Computed values

LiSrSb (space group P-6m2); PBEsol; volume per atom: 27.8 Å^3/atom; vs experiment: LiSrSb (Pnma): volume = 27.29 Å³/atom (diffraction)
Li2Tl2STe3 (space group C2), +1% biaxial strain in the (001) plane; r2SCAN; volume per atom: 31.7 Å^3/atom